First-principles data

BaPdCu2 (space group R3m, #160) | r2SCAN meta-GGA | volume per atom 22.2 Å³ per atom
Na2Mo2O7 (space group P-1, #2) | r2SCAN meta-GGA | volume per atom 16.9 Å³ per atom
ScWB4 (space group P6/mmm, #191) | r2SCAN meta-GGA | volume per atom 9.2 Å³ per atom
TaNbSn (space group I4mm, #107) | r2SCAN meta-GGA | volume per atom 19.1 Å³ per atom
Fr2FeS2 (space group Ibam, #72) | r²SCAN+rVV10 | volume per atom 32.5 Å³ per atom
Sr2CuO2IBr (space group I4mm) | r²SCAN+rVV10 | volume per atom 21.2 Å³ per atom
C7H4BClF3KO (space group P21/c, #14) | r²SCAN+rVV10 | volume per atom 12.1 Å³ per atom
HfTiCu2Ge4 (space group P4mm) | r2SCAN meta-GGA | volume per atom 15.5 Å³ per atom
KSbSe2 (space group P-1) | r²SCAN+rVV10 | volume per atom 30.2 Å³ per atom [lab value: volume 30.48 Å³/atom (diffraction)]
Pt2AgZn2 (space group P4/mbm) | r2SCAN meta-GGA | volume per atom 15.5 Å³ per atom
KNaCd2Br6 (space group R3, #146) | r²SCAN+rVV10 | volume per atom 30.0 Å³ per atom
HfNi9Ge2 (space group P4/mmm, #123) | r2SCAN meta-GGA | volume per atom 11.5 Å³ per atom
CdMnPtO6 (space group P-31c) | r2SCAN meta-GGA | volume per atom 11.6 Å³ per atom
C4H12N2O10P2V2 (space group P21/c, #14) | r²SCAN+U+rVV10 | volume per atom 8.9 Å³ per atom [lab value: volume 9.08 Å³/atom (293 K, diffraction)]
VF4 (space group Cmmm, #65) | r²SCAN+U+rVV10 | volume per atom 12.3 Å³ per atom [lab value: VF4 (P21/c): volume 12.83 Å³/atom (diffraction)]
Ca4Ni13C4 (space group Cmmm, #65) | r2SCAN meta-GGA | volume per atom 12.7 Å³ per atom